First-principles data

| crystal | space group | system | theory | remark | result | experimental value |
|---|---|---|---|---|---|---|
| Cd4ZnTe5(1 0 0) surface | I-4 | 5.1 Å thin film | r2SCAN+D4 | - | computed direct gap Eg,dir 2.073 eV | bulk Cd4ZnTe5 (alloy, F-43m): band gap 1.57 eV (300 K, optical transmission cut-on) |
| SrS3 | Aea2 | (010) surface, 8.1 Å film | v2-sregTM | - | computed direct gap Eg,dir 1.672 eV | - |
| AcLaS4 | - | (010) film, thickness t ≈ 8 Å (ordered-cell indices), Sc substitution at the outermost Ac sites | HISS | - | computed direct gap Eg,dir 2.564 eV | - |
| CsRhSe2(11-20) surface | R3m | 5.8 Å thin film | MS-PBEl | - | computed direct gap Eg,dir 0.173 eV | - |
| TlZnCl3 | C2/m | (001) surface, 14.6 Å film | HSE | doubtful: the cell may not be fully relaxed | computed direct gap Eg,dir 5.271 eV | - |
| epsilon-indium monoselenide | - | sheet, layer count 2 | rev-vdW-DF2 | - | computed direct gap Eg,dir 0.975 eV | InSe (P-6m2): optical gap 1.9 eV (film, 2 layers, 300 K, photoluminescence) |
| TiMoVO6 | P42nm | (100) surface, 9.4 Å film | GGA-PBEsol | doubtful: the gap is so narrow that the bands may be crossed or inverted | computed direct gap Eg,dir 0.085 eV | - |
| Cs2SiH6 | P-3m1 | (11-20) surface, 11.5 Å film | LDA | - | computed direct gap Eg,dir 1.630 eV | - |
| SrAs2O6(10-11) surface | P6_3/mcm | 3.9 Å thin film | HSE | - | computed direct gap Eg,dir 5.421 eV | - |
| Rb2AgCl7 | C2/m | (010) surface, 10.3 Å film | HISS | - | computed direct gap Eg,dir 2.172 eV | - |
| BaNCOI | Pnma | - | HSE | - | computed direct gap Eg,dir 5.655 eV | - |
| LiBaP(11-20) surface | P-6m2 | 13.1 Å thin film | WC | - | computed direct gap Eg,dir 0.681 eV | - |
| SrScAgSSe2 | Cmcm | - | r²SCAN | - | computed direct gap Eg,dir 1.564 eV | - |
| MoReS4 | Pm | - | HSE06+D3(BJ) | - | computed direct gap Eg,dir 1.202 eV; hole effective mass (harmonic mean over directions) 0.909 m₀ | - |
| lithium stannate(1 0 0) surface | Cmc2_1 | 10.1 Å thin film | optB88-vdW | - | computed direct gap Eg,dir 2.556 eV | - |
| SrYAuSe3 | P21/m | (010) surface, 4.1 Å film | r²SCAN | - | computed direct gap Eg,dir 1.735 eV | - |